Crystal	Symmetry	System	Method	Atomic volume [Å³/atom]	experiment
TiIn₂Sn	Cmce, orthorhombic	-	r2SCAN	25.5	-
anatase TiO₂	-	treated as non-magnetic	r2SCAN+U+rVV10	11.4	TiO2 (I41/amd): volume 12.01 Å³/atom (diffraction)
Ba₂Mn₂O₅	C2, monoclinic	-	r2SCAN	14.3	-
ZnBeSe₂	I-42d, tetragonal	-	r2SCAN+rVV10	19.6	-
CaMn₃O₄	P2₁2₁2, orthorhombic	-	r2SCAN	11.8	-
Th₂HfO₆	P-3m1, trigonal	-	r2SCAN	13.3	-
Ra₂SiO₄	Pnma, orthorhombic	-	HSE06	17.1	-
HfGeAs2	Cmcm	no spin	r2SCAN+rVV10	19.7	-
Sb2As2Se3	R-3m	-	optB86b-vdW	25.2	-
ScAgSn	P4/nmm, tetragonal	treated as non-magnetic	r2SCAN	21.6	ScAgSn (P-62m): volume 20.94 Å³/atom (293 K, diffraction)
L21 Cu₂HfAl	-	-	r2SCAN	14.6	-
CuMgNiO3	Cm	-	r2SCAN+U	9.5	-
Ca₃Ag₄Si₃	Amm2, orthorhombic	-	r2SCAN	20.2	-
Sc₂Ge₂Te₅	R-3m, rhombohedral	-	r2SCAN+rVV10	29.6	-
CuFe(CO3)2	P21	-	r2SCAN+U+rVV10	10.0	-
Cs₂NiFeO₄	R-3, rhombohedral	-	r2SCAN+U	18.2	-